* PbAt2, sheet, two layers, parallel, At over Pb: rVV10 E_vac − E_VBM 5.86 eV
* NiCoZrHf (space group Amm2): GGA-PBEsol electronic DOS in a window of about ±0.4 eV centered on the Fermi energy 0.784 states/eV per atom
* Ga2CoMgBa (space group P4/mmm): SOGGA heat of formation -0.29 eV atom⁻¹
* InAlAg2La (space group I4mm), superlattice period 3 + 3: PET-OMat-S (machine-learned potential) average volume per atom 23.4 Å³ per atom
* SnAuCu (space group I4/mmm): r²SCAN heat of formation -0.06 eV atom⁻¹
* BiCdSrH (space group P4/nmm): r²SCAN heat of formation -0.57 eV atom⁻¹
* CsScCdS3 (space group Cmcm): r²SCAN computed energy band gap 2.41 eV
* Ni8WV (space group Pmmn), superlattice period 2 + 2: r²SCAN-L (remark: doubtful: the average over energy may be far from the value at the Fermi level itself, and can even change the other way) electronic DOS in a window of about ±0.4 eV centered on the Fermi energy 1.391 states/eV per atom
* CoCrGe (space group P63/mmc): GGA-PBEsol average volume per atom 11.8 Å³ per atom [measured: volume 12.43 Å³/atom (300 K, diffraction)]
* MgIrRuCoC (space group Pmm2), 4 + 4 superlattice: r²SCAN heat of formation -0.02 eV atom⁻¹
* Ni3Pt2Pd2Mn (space group P4/nmm), superlattice period 2 + 2: GGA-PBEsol electronic DOS in a window of about ±0.4 eV centered on the Fermi energy 1.323 states/eV per atom, spin polarization near the Fermi level -17.31 %, max. atomic spin moment ms 3.494 μ_B
* tin monoselenide (space group P21/m): rev-vdW-DF2 average volume per atom 26.8 Å³ per atom [measured: SnSe (Fm-3m): volume 27.27 Å³/atom (diffraction)]
* InScAg2S4 (space group P2221), superlattice period 2 + 2: GGA-PBEsol heat of formation -0.76 eV atom⁻¹
* Ga2ZnMgTi2 (space group P-3m1), superlattice period 2 + 2: r²SCAN θD from elastic constants 472.1 K
* barium carbide (space group C2/m): rMS-RPBEl heat of formation -0.09 eV atom⁻¹ [measured: BaC2 (I4/mmm): formation enthalpy -74.057 kJ/mol (298 K)]
* Pt4WMo (space group Pmmm), superlattice period 1 + 1: PBEsol+DMFT largest screened d-shell local moment in the paramagnetic phase 0.138 μ_B, largest unscreened (instantaneous) d-shell local moment 1.790 μ_B, m*/m_band 1.048
* hcp palladium: r²SCAN electronic DOS in a window of about ±0.4 eV centered on the Fermi energy 1.840 states/eV per atom
* RhV (space group Cmmm): PET-OMat-S (machine-learned potential) heat of formation -0.37 eV atom⁻¹
* Cd2Zn2SSeTe2 (space group P-4), superlattice period 2 + 2: r²SCAN (remark: doubtful) harmonic average of the effective mass of holes over crystal directions 0.276 mₑ
* Al2SeSBrCl (space group Pm), superlattice period 1 + 1: PET-OMAD-S+D3(BJ) (machine-learned potential) average volume per atom 23.9 Å³ per atom
* M-type lutetium tantalate (space group C2/c): HSE a-axis length 6.912 Å, unit cell dimension b 10.86 Å, lattice constant c 5.022 Å, mass per unit volume 9.775 g/cm^3, mean distance to the closest neighbouring atom 1.952 Å, lattice parameter β (conventional cell) 130.8 deg [measured: LuTaO4 (phase not stated): density 9.75 g/cm³]
* Na2SrCaSb2 (space group P-4m2), 4 + 4 superlattice: HSE heat of formation -0.88 eV atom⁻¹
* Hf2OsAl3 (space group P63/mmc): DFT-LDA (remark: doubtful: it includes the strain energy of another functional's geometry) heat of formation -0.58 eV atom⁻¹
* GaNiPdPt (space group Pmmm): HSE electronic DOS in a window of about ±0.4 eV centered on the Fermi energy 0.220 states/eV per atom, spin polarization near the Fermi level -21.03 %, max. atomic spin moment ms 0.938 μ_B
* Ti4Sn2CP (space group P-3m1), 1 + 1 superlattice: PET-OMat-S (machine-learned potential) VRH shear modulus G 69.12 GPa, E_VRH 173.9 GPa, Γ-point frequency of the computational cell's topmost phonon branch 554.7 cm⁻¹, polycrystalline Poisson's ratio ν (Hill average) 0.258, longitudinal acoustic velocity (polycrystalline average) 5.978 km/s, transverse elastic wave velocity in the polycrystal 3.416 km/s
* B1 yttrium nitride: revTPSS average volume per atom 14.7 Å³ per atom [measured: volume 14.50 Å³/atom (diffraction)]
* TaVPd (space group P4mm), 1 + 1 superlattice: GGA-PBEsol (remark: doubtful) RI at 589 nm 3.551
* Zn2SeS (space group P-4m2), superlattice period 3 + 3: Stillinger-Weber (force field) average volume per atom 21.3 Å³ per atom
* Cu3KRbCsAsP (space group R3m), superlattice period 1 + 1: HSE average volume per atom 28.2 Å³ per atom
* KInSb (space group C2/m): sX-LDA computed energy band gap 0.25 eV
* GaNiFe2 (space group F-43m): WC electronic DOS in a window of about ±0.4 eV centered on the Fermi energy 0.679 states/eV per atom, spin polarization near the Fermi level -23.16 %, max. atomic spin moment ms 2.573 μ_B
* GaReSi (space group P4/nmm): r²SCAN-L average volume per atom 13.7 Å³ per atom